Calculated properties

We ran SOGGA11 on dizirconium carbide (space group P-31m, No. 162) and found that its volume is 17.1 Å³ per atom.

We ran TM on CaSn2Te3 (space group P-3m1, No. 164) and found that its volume is 31.7 Å³ per atom.

We ran DFT (PBEsol) on K2AgSbO4 (space group I-4, No. 82) ((001) in-plane biaxial strain of +1%) and found that its volume is 18.1 Å³ per atom.

We ran HSE06 hybrid DFT on AgSnF6 (space group P-1, No. 2) and found that its volume is 16.9 Å³ per atom. Experimentally, it has a volume of 14.73 Å³/atom (diffraction).

We ran PET-MAD-S 1.6 (machine-learned potential) on Zn4SeS2Te (space group I-4) and found that its volume is 22.4 Å³ per atom.

When HgGaAlSe4 (space group I-4, No. 82) is calculated with r2SCAN meta-GGA, the volume is 26.1 Å³ per atom.

We ran PET-OMat-S (machine-learned potential) on zinc-blende nickel mononitride and found that its volume is 10.1 Å³ per atom.

We ran PET-OMat-S (machine-learned potential) on TaMn2 (space group I4/mmm, No. 139) and found that its volume is 13.5 Å³ per atom. When TaMn2 (P63/mmc) is measured, the volume is 13.26 Å³/atom (diffraction).

When CaMn2Ge2 (space group Fmmm, No. 69) is calculated with HSE06 hybrid DFT, the volume is 20.3 Å³ per atom. As measured, CaMn2Ge2 (I4/mmm) has a volume of 18.92 Å³/atom (diffraction).

We ran r2SCAN meta-GGA on TiMoSi (space group Ima2, No. 46) and found that its volume is 14.8 Å³ per atom.

We ran DFT (PBEsol) on indium monophosphide and found that its volume is 25.4 Å³ per atom. Experiment gives InP (F-43m) a volume of 25.27 Å³/atom (diffraction).

When MoAl4 (space group I4/m, No. 87) is calculated with SOGGA, the volume is 15.0 Å³ per atom.